{"compound": "Al1 La1 Li2 O4", "space_group": "I4̄2m", "method": "DFT-PBEsol", "atomic volume [Å³/atom]": 11.1}
{"compound": "orthorhombic Cu₃Ge", "system": "ε_biax = +3% in the (010) plane", "method": "hybrid DFT (HSE06)", "atomic volume [Å³/atom]": 13.2}
{"compound": "Cl3 H4 N1 Sn1", "space_group": "R3", "method": "DFT (LDA)", "remark": "doubtful: it relaxed to a cell whose proportions differ from the given one's by over 8%", "atomic volume [Å³/atom]": 17.4}
{"compound": "Fe3 P2 Ti2", "space_group": "R3m", "method": "hybrid DFT (HSE06)", "atomic volume [Å³/atom]": 11.7}
{"compound": "ordered Ge₂Te₀.₅Se₀.₅S₂", "space_group": "P1", "method": "N12", "remark": "doubtful: it relaxed to a cell whose proportions differ from the given one's by over 8%", "atomic volume [Å³/atom]": 34.7}
{"compound": "B3 N4 Ti1", "space_group": "Pm", "method": "r2SCAN-L", "atomic volume [Å³/atom]": 7.8}
{"compound": "Cd2SeTe", "space_group": "I-42d", "method": "Stillinger-Weber (force field)", "atomic volume [Å³/atom]": 30.7}
{"compound": "B1 V1", "space_group": "Pnma", "method": "DFT-PBEsol", "atomic volume [Å³/atom]": 8.9, "measured": "B1 V1 (Cmcm): volume 9.43 Å³/atom (diffraction)"}
{"compound": "O4 Pt1 Ru1", "space_group": "Cmmm", "method": "AM05", "atomic volume [Å³/atom]": 10.6}
{"compound": "B2 N1 P1", "space_group": "P4̄m2", "system": "ε_biax = +1.6% in the (001) plane", "method": "GFN1-xTB (tight binding)", "atomic volume [Å³/atom]": 9.1}
{"compound": "Cr1 Ta3", "space_group": "P4/mmm", "system": "ε_biax = +2% in the (100) plane", "method": "DFT-PBEsol", "atomic volume [Å³/atom]": 16.3}
{"compound": "Bi2O2S", "space_group": "Pnnm", "system": "at 16 GPa", "method": "DFT (r2SCAN)", "atomic volume [Å³/atom]": 15.6}